DFT results

When Sn3Ge2SiN8 (R3m) is calculated with HSE06 hybrid DFT, the unit-cell parameter a is 6.035 Å, the c-axis lattice parameter is 14.76 Å, the ρ is 6.865 g/cc, the average nearest-neighbour interatomic distance is 1.923 Å, the shortest Si–X distance (X in the first shell) is 1.781 Å and the d_max from Si to its first coordination shell is 1.848 Å.
When PtNi2CuAl4 (P4mm) is calculated with r2SCAN meta-GGA, the unit-cell parameter a is 2.931 Å, the c-axis lattice parameter is 11.83 Å, the ρ is 7.907 g/cc and the average nearest-neighbour interatomic distance is 2.522 Å.
We ran DFT (PBEsol) on Co2NiCu (P4mm) and found that its unit-cell parameter a is 2.468 Å, its c-axis lattice parameter is 6.959 Å, its ρ is 9.403 g/cc and its average nearest-neighbour interatomic distance is 2.431 Å.
We ran r2SCAN meta-GGA on Sr6In2O (Fm-3m) (uniaxial strain ε = +1% along [111]) and found that its unit-cell parameter a is 10.70 Å, its ρ is 4.182 g/cc, its average nearest-neighbour interatomic distance is 2.843 Å, its shortest Sr–X distance (X in the first shell) is 2.578 Å, its d_max from Sr to its first coordination shell is 2.578 Å and its mean ε_trans is -0.175 %.
When Ga2Al5P7 (R3m) (-1% uniaxial strain along [11-20]) is calculated with HSE06 hybrid DFT, the unit-cell parameter a is 3.864 Å, the c-axis lattice parameter is 66.37 Å, the ρ is 2.870 g/cc, the average nearest-neighbour interatomic distance is 2.359 Å, the shortest P–X distance (X in the first shell) is 2.357 Å and the d_max from P to its first coordination shell is 2.368 Å.
We ran DFT (PBEsol) on TiAg8 (I4/mmm) and found that its unit-cell parameter a is 8.675 Å, its c-axis lattice parameter is 3.986 Å, its ρ is 10.08 g/cc and its average nearest-neighbour interatomic distance is 2.843 Å.
When L12 Pt3Ga (Pm-3m) is calculated with r2SCAN meta-GGA, the unit-cell parameter a is 3.911 Å, the ρ is 18.18 g/cc, the average nearest-neighbour interatomic distance is 2.765 Å, the shortest Ga–X distance (X in the first shell) is 2.765 Å and the d_max from Ga to its first coordination shell is 2.765 Å. In experiments on it, a = 3.892 Å (γ', AuCu3 type).
When C6Cl2N2S4 (P21/c) (at 4 GPa) is calculated with r2SCAN+D3(BJ), the unit-cell parameter a is 3.509 Å, the cell length b is 7.513 Å, the c-axis lattice parameter is 15.20 Å, the ρ is 2.509 g/cc, the average nearest-neighbour interatomic distance is 1.486 Å and the shortest Cl–X distance (X in the first shell) is 1.702 Å. Measurements on C6Cl2N2S4 (P21/c) find a = 3.85, b = 7.958, c = 15.528 Å (293 K, X-ray diffraction, on the paper's own axes).